Task: estimate the HSE06 hybrid DFT result for Sc2CS [P63/mmc].
Answer: calculated band gap 0.4 eV

Task: estimate the HSE06 hybrid DFT result for enargite-type Cu3PS4.
Answer: calculated band gap 2.2 eV

Task: estimate the HSE06 hybrid DFT result for Ag2CdSiSe2S2 [Pc].
Answer: calculated band gap 2.1 eV

Q: What does HSE06 hybrid DFT give for wurtzite CdS [P63mc]?
A: The calculated band gap is 2.2 eV.
In the lab, it shows a band gap of 2.4 eV (295 K).

Q: What does HSE06 hybrid DFT give for YAl3N4 [Cm]?
A: The calculated band gap is 3.7 eV.

Task: estimate the HSE06 hybrid DFT result for scheelite-type LuVO4 [I41/a].
Answer: calculated band gap 4.2 eV
Experimentally, LuVO4 (I41/amd) has a band gap of 3.87 eV (luminescence excitation spectra).

Task: estimate the HSE06 hybrid DFT result for Zn3FeSn4P16O48 [P2].
Answer: calculated band gap 4.2 eV

Task: estimate the r2SCAN meta-GGA result for Zr2TiSiO8 [P2].
Answer: calculated band gap 2.9 eV